We ran RPBE on an Au₃Cu(111) slab [Pm3̄m] (9.2 Å film) and found that its work function φ is 4.80 eV.
When a CoNiGeSi(010) slab [Pmc2₁] (11.8 Å film) is calculated with GGA-PBE, the work function φ is 4.30 eV.
We ran GGA-PBEsol on a TiTa₂(0001) slab [P3̄m1] (11.3 Å film) and found that its work function φ is 3.85 eV.
We ran PBE+D3(BJ) on an atomically thin sheet of TaWSe₄ [C2/m] (2 layers) and found that its work function φ is 5.33 eV.
We ran GGA-PBEsol on an atomically thin sheet of C [R3̄m] (3 layers) and found that its work function φ is 4.59 eV. Experiment gives C (graphene, P63/mmc) a work function of 4.39 eV (monolayer, threshold X-PEEM).
We ran GGA-PBEsol on the (110) surface of MoN [I4/mmm] (6.0 Å film) and found that its work function φ is 3.71 eV. When MoN (phase not stated) is measured, the work function is 5.33 eV (capacitor top electrode material).
We ran GGA-PBEsol on the (11-20) surface of FeNiSi4 [R-3m] (5.7 Å film) (remark: doubtful) and found that its work function φ is 4.86 eV.
We ran GGA-PBE on a HfVO₄(010) slab [Cmmm] (10.0 Å film) and found that its work function φ is 4.99 eV.
We ran DFT-LDA on an α-MoSi₂(001) slab [I4/mmm] (15.7 Å film) and found that its work function φ is 4.68 eV. As measured, MoSi2 (I4/mmm) has a work function of 4.73 eV.
We ran GGA-PBE on a PdAuSn₈(010) slab [C222] (17.4 Å film) and found that its work function φ is 3.82 eV.
We ran DFT-LDA on an atomically thin sheet of Hf₂ZrS₅Te [Cm] (1 layer) and found that its work function φ is 5.28 eV.
We ran GGA-PBE on an Al₃Zn(111) slab [Pm3̄m] (9.3 Å film) and found that its work function φ is 3.88 eV.
We ran GGA-PBEsol on a Ca₂GaSn(010) slab [Amm2] (6.8 Å film) and found that its work function φ is 3.41 eV.
When the (010) surface of TaWMo [Fmm2] (9.2 Å film) is calculated with GGA-PBE, the work function φ is 4.64 eV.
We ran WC on the (001) surface of Sn3Ge [C2/c] (6.0 Å film) and found that its work function φ is 4.32 eV.
We ran GGA-PBEsol on a Ta₂Mo₂AsP₃(010) slab [Cm] (5.0 Å film) and found that its work function φ is 4.62 eV.
When the (100) surface of WVO4 [Cmmm] (13.2 Å film) is calculated with GGA-PBEsol (remark: not the ground state), the work function φ is 4.61 eV.
We ran r2SCAN+D3(BJ)+SOC on a ThRu₂Ge₂(100) slab [I4/mmm] (8.5 Å film) and found that its work function φ is 4.25 eV.
When the (111) surface of L12 TiZn3 [Pm-3m] (6.7 Å film) is calculated with GGA-PBE, the work function φ is 3.92 eV.
We ran GGA-PBEsol on an Al₂Ni(112̄0) slab [P3̄m1] (7.0 Å film) and found that its work function φ is 4.33 eV.
We ran r²SCAN on an atomically thin sheet of SbTaSe₄ and found that its work function φ is 5.60 eV.
We ran r²SCAN on the (001) surface of MnSe2 [Pa-3] (8.7 Å film) (remark: not the ground state) and found that its work function φ is 4.79 eV.
When the (0001) surface of Rh3Si2 [P-3m1] (15.1 Å film) is calculated with optB88-vdW, the work function φ is 4.96 eV.
When an atomically thin sheet of SbNbSe₄ [P2/m] (2 layers) is calculated with GGA-PBE, the work function φ is 5.27 eV.